| Crystal | Symmetry | System | observed | Functional | Result |
|---|---|---|---|---|---|
| orthorhombic S8 Ta1 W3 | Pmm2 | - | - | PBE+D3(BJ) | D_calc 7.747 g/cm^3; mean NN distance 2.415 angstrom; lattice constant a 3.191 angstrom; cell length b 12.01 angstrom; lattice constant c 5.534 angstrom; average distance from the Ta site to its 6 nearest neighbors 2.441 angstrom |
| hexagonal tungsten monophosphide (WP) | P63mc | - | WP (MnP type, Pnma): density = 12.06 g/cm³ (direct density measurement) | DFT (PBEsol) | D_calc 11.26 g/cm^3; mean NN distance 2.388 angstrom; lattice constant a 2.998 angstrom; lattice constant c 8.142 angstrom; average distance from the P site to its 4 nearest neighbors 2.397 angstrom |
| hexagonal Mo2 Re1 S8 W1 | P-6m2 | - | - | PBE+D3(BJ) | D_calc 6.605 g/cm^3; mean NN distance 2.400 angstrom; lattice constant a 3.146 angstrom; lattice constant c 24.00 angstrom; average distance from the Re site to its 6 nearest neighbors 2.396 angstrom |
| LuYAu2Bi4 | P4mm | - | - | DFT (PBEsol) | D_calc 12.44 g/cm^3; mean NN distance 3.080 angstrom; lattice constant a 4.622 angstrom; lattice constant c 9.335 angstrom; average distance from the Lu site to its 12 nearest neighbors 3.265 angstrom |
| hexagonal Al2 Cd1 O6 Sn1 | P-6m2 | - | - | r2SCAN meta-GGA | D_calc 5.136 g/cm^3; mean NN distance 1.990 angstrom; lattice constant a 3.367 angstrom; lattice constant c 12.55 angstrom; average distance from the Al site to its 6 nearest neighbors 2.136 angstrom |
| monoclinic Co5 Mg1 O6 | Cm | - | - | DFT (PBE) | D_calc 4.840 g/cm^3; mean NN distance 1.970 angstrom; lattice constant a 16.80 angstrom; cell length b 3.247 angstrom; lattice constant c 5.219 angstrom; lattice angle β of the conventional cell 90.09 degrees |
| trigonal Hg6 S2 Se1 Te3 | P31m | - | - | DFT (PBE) | D_calc 7.373 g/cm^3; mean NN distance 2.691 angstrom; lattice constant a 7.802 angstrom; lattice constant c 7.389 angstrom; average distance from the Hg site to its 4 nearest neighbors 2.766 angstrom |
| orthorhombic O8 Ru2 Ta1 V1 | Cmm2 | - | - | r2SCAN meta-GGA | D_calc 7.359 g/cm^3; mean NN distance 1.926 angstrom; lattice constant a 6.613 angstrom; cell length b 6.656 angstrom; lattice constant c 5.763 angstrom; average distance from the Ru site to its 6 nearest neighbors 1.998 angstrom |
| AlN | Fm-3m | - | a = 4.045 Å (powder); AlN (point group 6mm, P63mc): density = 3.26 g/cm³ | DFT (PBE) | D_calc 4.041 g/cm^3; mean NN distance 2.035 angstrom; lattice constant a 4.069 angstrom; average distance from the Al site to its 6 nearest neighbors 2.035 angstrom |
| trigonal Cd3 S2 Se3 Te1 Zn3 | P31m | - | - | DFT (PBE) | D_calc 5.068 g/cm^3; mean NN distance 2.491 angstrom; lattice constant a 7.260 angstrom; lattice constant c 6.906 angstrom; average distance from the Cd site to its 4 nearest neighbors 2.638 angstrom |
| gamma-germanium(IV) nitride | Fd-3m | +1.5% biaxial strain parallel to (001) | unstrained Ge3N4 (γ, spinel, Fd-3m): density = 6.57 g/cm³ | DFT (PBEsol) | D_calc 6.414 g/cm^3; mean NN distance 1.931 angstrom; shortest N–neighbor distance in the first coordination shell 1.911 angstrom; distance from N to its farthest first-shell neighbor 2.016 angstrom; lattice strain Δd/d_0 of the (001) planes -1.263 % |
| trigonal Al4 Ga2 N1 Sb5 | P3m1 | - | - | DFT (PBEsol) | D_calc 4.607 g/cm^3; mean NN distance 2.475 angstrom; lattice constant a 4.194 angstrom; lattice constant c 20.59 angstrom; average distance from the Sb site to its 4 nearest neighbors 2.633 angstrom |
| orthorhombic Cl2 Ge1 Sb2 Si1 | Pmm2 | - | - | r2SCAN+D3(BJ) | D_calc 3.887 g/cm^3; mean NN distance 2.443 angstrom; lattice constant a 3.888 angstrom; cell length b 3.968 angstrom; lattice constant c 11.50 angstrom; average distance from the Sb site to its 2 nearest neighbors 2.577 angstrom |
| monoclinic Au1 Co1 Te4 | P21/c | - | - | DFT (PBEsol) | D_calc 9.209 g/cm^3; mean NN distance 2.569 angstrom; lattice constant a 6.636 angstrom; cell length b 6.451 angstrom; lattice constant c 6.460 angstrom; lattice angle β of the conventional cell 91.93 degrees |
| trigonal Ag2 As2 S6 Sn1 | P-3 | - | - | DFT (PBE) | D_calc 4.171 g/cm^3; mean NN distance 2.366 angstrom; lattice constant a 6.482 angstrom; lattice constant c 7.403 angstrom; average distance from the Ag site to its 7 nearest neighbors 3.132 angstrom |
| tetragonal Se2 Sn1 Zn1 | P4mm | - | - | rev-vdW-DF2 | D_calc 5.610 g/cm^3; mean NN distance 2.642 angstrom; lattice constant a 5.071 angstrom; lattice constant c 3.937 angstrom; average distance from the Se site to its 2 nearest neighbors 2.541 angstrom |